DFT-PBEsol predicts that the (100) face of Pt2Ni5Ga2 (C2/m, No. 12) (film thickness 10.5 Å) has an average DOS within approximately ±0.2 eV of the Fermi level of 1.374 states/eV per atom.
DFT-r2SCAN gives the (010) face of TiTaO4 (P2/c, No. 13) (film thickness 16.9 Å) an average DOS within approximately ±0.2 eV of the Fermi level of 0.162 states/eV per atom, a spin polarisation of the electronic states near the Fermi level of 99.75 % and a highest spin moment of any atom of 0.725 μ_B.
DFT-HSE06 gives the (100) surface of MoPtNi2 (I4/mmm) (9.3 Å film) an average DOS within approximately ±0.2 eV of the Fermi level of 0.574 states/eV per atom.
DFT-r2SCAN predicts that the (10-10) surface of MgSc2B6 (P6/mmm) (9.3 Å film) has an average DOS within approximately ±0.2 eV of the Fermi level of 0.228 states/eV per atom.
DFT-r2SCAN gives Mn3Pd7 (C2/m, No. 12) (remark: not the ground state) an average DOS within approximately ±0.2 eV of the Fermi level of 0.520 states/eV per atom, a spin polarisation of the electronic states near the Fermi level of -21.51 % and a highest spin moment of any atom of 4.136 μ_B.
optB86b-vdW predicts that Sc5Ir4Pd (P4/mmm) (remark: doubtful) has an average DOS within approximately ±0.2 eV of the Fermi level of 0.289 states/eV per atom.
DFT-r2SCAN gives the (11-20) face of LaYSeS (R3m, No. 160) (film thickness 16.1 Å) an average DOS within approximately ±0.2 eV of the Fermi level of 0.580 states/eV per atom.
DFT-PBEsol gives the (110) face of Hf4NiGe4 (C2/m, No. 12) (film thickness 3.5 Å) an average DOS within approximately ±0.2 eV of the Fermi level of 0.943 states/eV per atom.
DFT (LDA) predicts that the (110) face of NiCu3 (P4/mmm, No. 123) (film thickness 5.3 Å) has an average DOS within approximately ±0.2 eV of the Fermi level of 0.855 states/eV per atom.
vdW-DF3-opt1 gives a (11-20) surface slab of AuBi2As (thickness ≈ 10 Å, indices referred to the ordered cell, Ni substituted for the outermost Au) (remark: doubtful) an average DOS within approximately ±0.2 eV of the Fermi level of 0.602 states/eV per atom.
vdW-DF-C09 gives the (11-20) face of Al2C (P6_3/mmc, No. 194) (film thickness 9.3 Å) an average DOS within approximately ±0.2 eV of the Fermi level of 0.091 states/eV per atom.
optB88-vdW predicts that the (100) face of Ta2Pd (Fmmm, No. 69) (film thickness 12.7 Å) has an average DOS within approximately ±0.2 eV of the Fermi level of 0.910 states/eV per atom.
DFT-PBEsol predicts that Mg2Y6C (C2/m, No. 12) has an average DOS within approximately ±0.2 eV of the Fermi level of 1.022 states/eV per atom.
HSE12s predicts that a (100) surface slab of La3Ir (thickness of about 11 Å, with substitution of the outermost La by Y) has an average DOS within approximately ±0.2 eV of the Fermi level of 1.046 states/eV per atom.
optB86b-vdW gives a (001) surface slab of TiNiCu2 (thickness ≈ 10 Å, indexed as {001} in the underlying tetragonal cell, Ag substituted for the outermost Cu) an average DOS within approximately ±0.2 eV of the Fermi level of 0.632 states/eV per atom.
optB88-vdW gives the (11-20) face of TiTaC (P3m1, No. 156) (film thickness 7.6 Å) an average DOS within approximately ±0.2 eV of the Fermi level of 0.755 states/eV per atom.
DFT-r2SCAN predicts that the (101) face of FeCo2Al3 (P4/mmm, No. 123) (film thickness 5.4 Å) has an average DOS within approximately ±0.2 eV of the Fermi level of 0.411 states/eV per atom, a spin polarisation of the electronic states near the Fermi level of -12.62 % and a highest spin moment of any atom of 2.777 μ_B.
DFT-PBEsol gives the (10-10) surface of Y3CuAl3Ge2 (P-62m) (12.0 Å film) an average DOS within approximately ±0.2 eV of the Fermi level of 0.468 states/eV per atom.
DFT-r2SCAN predicts that the (110) face of V3W6Cr2 (C2/m, No. 12) (film thickness 8.5 Å) has an average DOS within approximately ±0.2 eV of the Fermi level of 0.764 states/eV per atom.
DFT-PBEsol predicts that TaGe (P2_13, No. 198) has an average DOS within approximately ±0.2 eV of the Fermi level of 0.354 states/eV per atom.
rMS-RPBEl gives DyMn2Ge2 (I4/mmm, No. 139) an average DOS within approximately ±0.2 eV of the Fermi level of 0.964 states/eV per atom, a spin polarisation of the electronic states near the Fermi level of -67.54 % and a highest spin moment of any atom of 4.561 μ_B. Experiment gives DyMn2Ge2 (I4/mmm) an ordered moment of 10.2 μB (for Dy, neutron diffraction).
DFT (LDA) predicts that the (10-10) face of Hf3Ir2CuAl3 (P-62m, No. 189) (film thickness 12.4 Å) (remark: doubtful) has an average DOS within approximately ±0.2 eV of the Fermi level of 0.568 states/eV per atom.
DFT-HSE06 gives Mg2RuSn (P6_3/mmc, No. 194) an average DOS within approximately ±0.2 eV of the Fermi level of 0.491 states/eV per atom.
GAM predicts that the (10-11) face of WRh3 (P6_3/mmc, No. 194) (film thickness 15.9 Å) has an average DOS within approximately ±0.2 eV of the Fermi level of 0.984 states/eV per atom.
HSE03 predicts that SrHgSn (P6_3mc, No. 186) has an average DOS within approximately ±0.2 eV of the Fermi level of 0.086 states/eV per atom.
HLE17 predicts that the (11-20) face of BaCuZn2 (R3m, No. 160) (film thickness 8.6 Å) has an average DOS within approximately ±0.2 eV of the Fermi level of 0.690 states/eV per atom.
vdW-DF2 gives the (110) face of Nb4Ru5Zn (P4/mmm, No. 123) (film thickness 6.7 Å) an average DOS within approximately ±0.2 eV of the Fermi level of 0.761 states/eV per atom.
DFT-r2SCAN gives the (11-20) face of SrCoGe2 (R-3m, No. 166) (film thickness 8.0 Å) an average DOS within approximately ±0.2 eV of the Fermi level of 0.413 states/eV per atom and a spin polarisation of the electronic states near the Fermi level of -24.73 %.
SOGGA gives the (110) face of B2 VRu (Pm-3m, No. 221) (film thickness 8.4 Å) an average DOS within approximately ±0.2 eV of the Fermi level of 1.059 states/eV per atom.
rMGGAC predicts that 1T-PdSe2 (P-3m1) has an average DOS within approximately ±0.2 eV of the Fermi level of 0.343 states/eV per atom and a Fermi-surface average of vF of 4.643 10⁵ m/s.
DFT-r2SCAN predicts that the (110) face of MnCo5Ga4 (P4/mmm, No. 123) (film thickness 8.0 Å) (remark: doubtful) has an average DOS within approximately ±0.2 eV of the Fermi level of 0.491 states/eV per atom, a spin polarisation of the electronic states near the Fermi level of -5.91 % and a highest spin moment of any atom of 3.678 μ_B.
DFT-r2SCAN gives the (110) face of MnP-type PdSi (film thickness 8.7 Å) an average DOS within approximately ±0.2 eV of the Fermi level of 0.286 states/eV per atom.